First-principles data

Q: What does SCAN+rVV10 give for Cs₃CdH₅ (I4/mcm, no. 140)?
A: The computed width of the largest electronic gap close to EF is 2.990 eV and the computed HOMO-LUMO gap is 2.990 eV.

Q: What does r2SCAN meta-GGA give for a neutral Ba vacancy in Ba2CN2I2 (C2/m) (28-atom cell)?
A: The computed width of the largest electronic gap close to EF is 3.573 eV and the computed HOMO-LUMO gap is 0.083 eV.

Q: What does HSE06 hybrid DFT give for ordered CdS₀.₂₅Te₀.₇₅ (Amm2, no. 38)?
A: The computed width of the largest electronic gap close to EF is 1.070 eV and the computed HOMO-LUMO gap is 1.070 eV.

Task: estimate the DD-RSH-CAM result for a neutral Al vacancy defect (v_Al) in aluminium oxide (Cm, no. 8) (30 atoms/cell) (remark: doubtful).
Answer: computed width of the largest electronic gap close to EF 3.526 eV
In the lab, undoped Al2O3 (α (sapphire), R-3c) shows a band gap of 8.8 eV.

Task: estimate the GGA-PBEsol result for a neutral Sc vacancy in ScBi3S6 (P21/m) (40-atom cell).
Answer: computed width of the largest electronic gap close to EF 1.045 eV and computed HOMO-LUMO gap 0.000 eV

Task: estimate the DD-RSH-CAM+SOC result for neutral Au on the Cs site (Au_Cs) in CsAuTe (Pmma, no. 51) (24 atoms/cell).
Answer: computed width of the largest electronic gap close to EF 2.710 eV and computed HOMO-LUMO gap 2.710 eV

Q: What does DD-r²SCANH give for a Nb substitutional on Pt (Nb_Pt) in Ba₄PtO₆ (R3̄c, no. 167) (1 out of 4) (remark: doubtful: the run may have ended in a false, metastable or unconverged electronic or spin state)?
A: The computed width of the largest electronic gap close to EF is 3.286 eV and the computed HOMO-LUMO gap is 0.000 eV.

Q: What does HISS give for a neutral Sc vacancy (site 2 of 2) in YSc4In3N8 (P2/m) (32-atom cell)?
A: The computed width of the largest electronic gap close to EF is 1.568 eV, the computed HOMO-LUMO gap is 0.000 eV and the maximum spin magnetic moment on a single atom is 0.617 μB.

Q: What does HISS give for rock-salt gallium(III) nitride (Fm3̄m, no. 225)?
A: The computed width of the largest electronic gap close to EF is 2.472 eV and the computed HOMO-LUMO gap is 2.472 eV.
As measured, GaN (wurtzite, P63mc) has a band gap of 3.4 eV (optical).

Q: What does r2SCAN meta-GGA give for AgC₂N₂H₄S (P1̄, no. 2)?
A: The computed width of the largest electronic gap close to EF is 3.410 eV and the computed HOMO-LUMO gap is 3.410 eV.

Q: What does HSE06 hybrid DFT give for Ba₂MnO₃ (C2/c, no. 15) (remark: not the ground state)?
A: The computed width of the largest electronic gap close to EF is 2.706 eV, the computed HOMO-LUMO gap is 2.706 eV and the maximum spin magnetic moment on a single atom is 4.132 μB.

Q: What does HSE06 hybrid DFT give for M-yttrium tantalate?
A: The computed width of the largest electronic gap close to EF is 5.704 eV and the computed HOMO-LUMO gap is 5.704 eV.
As measured, YTaO4 (C2/c) has a band gap of 5.0 eV (transmittance).